Calculated properties

According to GW (G0W0@PBE), trigonal CdHgZnS3 (No. 156) (biaxially strained by -1.2% in the (0001) plane) has a calculated E_g^dir of 1.034 eV.

According to HSE06 hybrid DFT, As2S3 (C2/m) (on the lattice of As2Se3) has a calculated E_g^dir of 1.357 eV. Experimentally, unstrained As2S3 (phase not stated) has a smallest direct gap of 2.9 eV (single crystal, 10 K, strong direct-transition edge, optical absorption).

At the PBE0@PBE level, tetragonal yttrium orthotantalate (No. 115) (at a pressure of 4 GPa) shows a calculated E_g^dir of 5.417 eV. When YTaO4 (C2/c) at ambient pressure is measured, the band gap is 5.0 eV (transmittance).

At the DFT (PBEsol) level, rhombohedral ordered AlP0.5As0.5 (No. 160) shows a calculated E_g^dir of 2.123 eV.

According to r2SCAN meta-GGA, rhombohedral ordered AlAs0.5Sb0.5 (No. 160) has a calculated E_g^dir of 0.953 eV.

According to HSE06@PBE, rutile SnO2 (P42/mnm) (+3.6% shear strain between [100] and [001]) has a calculated E_g^dir of 2.709 eV. Experiment gives unstrained SnO2 (rutile, P42/mnm) a band gap of 3.8 eV (powder, UV-vis-NIR diffuse reflectance).

At the DFT-LDA level, monoclinic GeSiN2O (No. 9) shows a calculated E_g^dir of 3.828 eV.

According to HSE06 hybrid DFT, CuAu-ordered GaSb0.5As0.5 (biaxially strained by -0.5% in the (001) plane) has a calculated E_g^dir of 0.405 eV. When unstrained GaSb0.5As0.5 (alloy, F-43m) is measured, the band gap is 0.81 eV.

At the DFT (PBE) level, trigonal lanthanum scandium oxide (No. 156) shows a calculated E_g^dir of 3.678 eV. Experimentally, LaScO3 (Pnma) has a band gap of 6.0 eV (onset of optical conductivity).

At the HSE06@PBE level, rhombohedral RbBiF4 (No. 166) (lattice fixed to that of KBiF4) shows a calculated E_g^dir of 6.096 eV.

At the HSE03 level, orthorhombic CdZn3STe3 (No. 25) shows a calculated E_g^dir of 1.240 eV.

According to DFT (PBE), cubic ordered Al0.75In0.25P (No. 215) ((001) in-plane biaxial strain of +1%, no out-of-plane cell relaxation) has a calculated E_g^dir of 1.770 eV.

At the HSE06 hybrid DFT level, tetragonal Cs2SnBrI5 (No. 107) shows a calculated E_g^dir of 0.863 eV. In the lab, Cs2SnBrI5 (alloy, Fm-3m) shows a band gap of 1.38 eV (film, optical absorption edge).

At the DFT (PBE) level, orthorhombic ordered Ge0.25Si0.75O2 (No. 71) shows a calculated E_g^dir of 3.947 eV.

At the DFT-LDA level, Sn2S3Se (P3m1) (+0.5% biaxial strain in the (0001) plane) shows a calculated E_g^dir of 0.886 eV.

According to PBE+D3(BJ), TlAlPAs (R3m) (on the lattice of InAlPAs) (remark: doubtful: the gap is so narrow that the bands may be crossed or inverted) has a calculated E_g^dir of 0.120 eV.